Sc2Pd2Pb (P4/mbm), -1.5% biaxial strain in the (110) plane | r2SCAN | volume 19.2 A^3/atom
CaMg2Ru (Cmcm) | SevenNet-l3i5 (machine-learned potential) | volume 22.6 A^3/atom
Pt3Rh2CuAl6 (Cmmm) | PET-OMat-S (machine-learned potential) | volume 14.1 A^3/atom
Ag6Ge2O7 (P21), +2% strain applied along the [001] axis | HSE06 | volume 15.2 A^3/atom; vs lab value: unstrained Ag6Ge2O7 (P21): volume = 14.50 Å³/atom (diffraction)
C10H24P2O4 (C2/m), at 2 gigapascals | r2SCAN+D4 | volume 8.2 A^3/atom
Mn3Ge (Pm-3m) | PBEsol | volume 11.6 A^3/atom
MgRh2Zn3Si2 (P3m1) | PBEsol | volume 14.7 A^3/atom
Cr2PdTe6 (P-31m), -0.5% uniaxial strain along [11-20] | rev-vdW-DF2 | volume 25.2 A^3/atom
zinc-blende HgS, +3.6% strain applied along the [110] axis | AM05 | volume 26.5 A^3/atom; vs lab value: unstrained HgS (F-43m): volume = 25.05 Å³/atom (diffraction)
C4Cl3CoO4Si (R3), +1.5% strain applied along the [11-20] axis | r2SCAN+rVV10 | volume 18.5 A^3/atom
wurtzite InSb (P63mc), -1.2% uniaxial strain along [0001] | PBEsol | volume 34.4 A^3/atom; vs lab value: unstrained InSb (F-43m): volume = 33.98 Å³/atom (diffraction)
Cs2RbNbOF5 (I4mm), +2% biaxial strain parallel to (100) | SevenNet-0 (machine-learned potential) | volume 22.1 A^3/atom
Hf3TaS5Te3 (P3m1) | r2SCAN+rVV10 | volume 24.5 A^3/atom
Ir5Ga3 (Cmmm) | PBEsol | volume 14.0 A^3/atom
Cs4RbKAs2 (P-62m) | PBEsol | volume 43.4 A^3/atom
TaNbN (Cm), -0.75% biaxial strain parallel to (001) | PET-OMAD-S (machine-learned potential) | volume 13.1 A^3/atom
Pb6Si3C (I-4m2) | r2SCAN | volume 28.3 A^3/atom
ScSiS3 (R-3) | SevenNet-0+D3(BJ) (machine-learned potential) | volume 20.4 A^3/atom
Zn2InSb2 (P-3m1) | MACE-MPA-0 (machine-learned potential) | volume 26.1 A^3/atom
NbWZr2S8 (P3m1) | r2SCAN+D3(BJ)-ATM | volume 20.7 A^3/atom
Cd2TeSO8 (P-4m2) | PET-OMAD-S+D3(BJ) (machine-learned potential) | volume 27.2 A^3/atom
Ga5N2P2As (C2), Imm2 order | r2SCAN | volume 16.7 A^3/atom
Fe2PtPdNi2 (P4/mmm) | PBEsol | volume 12.4 A^3/atom
SnZnS2 (P3m1) | PET-MAD-S 1.6+D3(BJ) (machine-learned potential) | volume 23.7 A^3/atom